Within a Pourbaix diagram (r2SCAN+U, with tabulated energies of ions and oxides), CoTaRe2O5 [Pm] (pH: 7) is found to have a Pourbaix decomposition energy at pH 7 and 1.23 V of 1.69 eV/atom, a dissolved plus gaseous atom fraction on an O- and H-free basis (pH = 7, E = 1.23 V) of 50 % and a V(O-containing solid products)/V(parent) at pH 7, E = 1.23 V of 0.7.